DFT results

ordered Mg0.25Cd0.25Zn0.5S (P3m1) / HSE06@PBE / calculated electronic band gap: 2.58 eV
rock-salt calcium sulfide / revPBE / volume per atom: 23.9 Å3/atom; vs lab value: volume 23.03 Å³/atom (diffraction)
InSbNAs (P3m1) / LDA (VWN) / density of electronic states g(E) within roughly 0.2 eV on either side of the Fermi level: 0.071 states/eV per atom
ordered Hg0.25Zn0.75Se0.5Te0.5 (Pmm2), under uniaxial strain of +1.5% in the [100] direction / DFT-PBEsol / calculated electronic band gap: 0.33 eV
ordered Ga0.2Al0.8Sb (Imm2), +1.5% biaxial strain parallel to (100), zero out-of-plane strain / DFT-PBEsol (remark: without LO-TO splitting) / top zone-centre optical mode: 308 cm-1
Bi2 S1 Te2 (R3m), under 1.5 GPa pressure / DFT (LDA) / volume per atom: 29.0 Å3/atom; vs lab value: Bi2 S1 Te2 (R-3m) at ambient pressure: volume 32.48 Å³/atom (diffraction)
VMoN2 (R-3m) / DFT-PBEsol (remark: without LO-TO splitting) / top zone-centre optical mode: 610 cm-1
CuPt-ordered Ga2PAs (R3m), +1.6% uniaxial strain along [0001] / DFT-HSE06 / calculated electronic band gap: 1.50 eV; vs lab value: unstrained Ga2PAs (alloy, F-43m): band gap 2.0 eV (300 K)
Mg1 Te3 Zn2 (P3m1) / DFT-PBEsol / unit-cell edge length a: 4.359 Å / c: 21.64 Å / D_calc: 5.017 g/cc / mean nearest-neighbour distance: 2.661 Å
Ag6 Au1 Pd1 (P4/mmm), uniaxial [001] strain of -3%, laterally clamped / EAM (force field) / strain energy E_s: 7.147 meV atom⁻¹ / σ_uniaxial (tensile > 0): -4.876 GPa
Al4PAs3 (P3m1) / GFN1-xTB (tight binding) / G_H: 30.08 GPa / aggregate Young's modulus Y (VRH): 78.64 GPa / elastic constant C11: 111.7 GPa / elastic constant C12: 53.04 GPa / elastic constant C13: 36.48 GPa / elastic constant C33: 136.4 GPa
GeSiN2O (P21), -2% uniaxial strain along [010] / DFT-PBEsol / unit-cell edge length a: 5.405 Å / lattice parameter b: 4.901 Å / c: 5.416 Å / D_calc: 3.751 g/cc / mean nearest-neighbour distance: 1.705 Å / shortest center-to-vertex distance in the O coordination polyhedron: 1.644 Å
iron disilicide (Fmmm), lattice parameters set to FeGe2 values / DFT-PBEsol / mean nearest-neighbour distance: 2.489 Å / average distance from the Si site to its 15 nearest neighbors: 2.865 Å
AlCNi3 (Pm-3m), -2.25% biaxial strain in the (001) plane / DFT-PBEsol / volume per atom: 10.1 Å3/atom
TaMoIr2 (P4/mmm) / optB88-vdW / formation enthalpy: -0.46 eV atom⁻¹
Ag3 Cu3 Sn2 (P-6m2), under uniaxial strain of +1.2% in the [1-100] direction / DFT-PBEsol / density of electronic states g(E) within roughly 0.2 eV on either side of the Fermi level: 0.261 states/eV per atom / strain energy E_s: 0.647 meV atom⁻¹ / σ_uniaxial (tensile > 0): 1.063 GPa
La3YO6 (Cm) / rSCAN / calculated direct band gap: 4.384 eV
Y2Sc2InN5 (I4mm), -2% biaxial strain in the (001) plane / MACE-MPA-0 (machine-learned potential) / strain energy E_s: 11.29 meV atom⁻¹ / average in-plane normal stress (+ tensile, − compressive): -6.659 GPa
Cr1 Fe1 P2 Pd2 (P-62m) / DFT-PBE / formation enthalpy: -0.27 eV atom⁻¹
Bi1 K1 O6 Sn2 (Amm2) / SevenNet-l3i5 (machine-learned potential) / K_0: 114 GPa
ordered GaAs0.5Sb0.5 (P-4m2) / DFT-PBE / volume per atom: 21.8 Å3/atom
ordered Na0.25Li1.75O (P-43m), shear strain of +3% between the [110] and [001] directions / DFT-PBE / strain energy E_s: 0.439 meV atom⁻¹ / τ: 0.495 GPa
Ca1 O4 Sr1 V1 (I4mm), uniaxial [001] strain of -2.4%, laterally clamped / revPBE / net magnetic moment μ: 0.12 μB per atom
Ge2 Sb1 Te5 V1 (P3m1) / rev-vdW-DF2 / density of electronic states g(E) within roughly 0.2 eV on either side of the Fermi level: 0.443 states/eV per atom / electron spin polarization in an energy window around E_F: 90.17 % / largest local spin magnetic moment μ_spin: 2.104 μB
Al1 I3 O9 (P63), lattice parameters set to FeI3O9 values / DFT-PBE / mean nearest-neighbour distance: 1.880 Å / average distance from the Al site to its 6 nearest neighbors: 1.952 Å
ordered Zr0.5Ti0.5SSe (P3m1) / PBE+D3(BJ)-ATM / formation enthalpy: -1.37 eV atom⁻¹
Bi3 Sb1 Se6 (R-3m) / PBE+D3(BJ) (remark: doubtful: the gap is so narrow that the bands may be crossed or inverted) / calculated electronic band gap: 0.02 eV
B1 silver bromide / DFT-PBE / calculated direct band gap: 2.442 eV; vs lab value: AgBr (phase not stated): smallest direct gap 4.44 eV (4.2 K, exciton peak plus binding energy, optical absorption)
ordered GeTe0.5Se0.5, 2D sheet / RPBE (remark: doubtful) / E_vac − E_CBM: 3.38 eV
Cs2 Pb1 Se3 (C2/m), under 3 GPa pressure / GLLB-SC / harmonic mean of the directional hole effective masses: 0.580 m0
LiGaF4 (P-43m) / rSCAN / effective mass of electrons: 0.72 m0
ordered Sn0.75Si0.25O2 (P2), uniaxial [100] strain of +3%, laterally clamped / DFT-PBEsol / strain energy E_s: 8.183 meV atom⁻¹ / σ_uniaxial (tensile > 0): 8.471 GPa